Calculated properties

GeSi2O6 (C222) (+1% biaxial strain in the (001) plane) was studied in WC, where its calculated smallest direct gap equals 4.847 eV.
Within HSE06@PBE, Ruddlesden-Popper Sr2HfO4 (I4/mmm) (+1.6% biaxial strain in the (100) plane, other dimensions held) is found to have a calculated smallest direct gap of 5.375 eV.
W4Se3Te5 (P3m1) ((0001)-plane biaxial strain: +1.6%, cell clamped out of plane) was studied in PBE, where its calculated smallest direct gap equals 0.699 eV.
Within r²SCAN+rVV10, cubic BaZrO3 (Pm-3m) is found to have a calculated smallest direct gap of 3.943 eV. Experimentally, it has a smallest direct gap of 4.86 eV (cubic perovskite, UV-visible transmittance).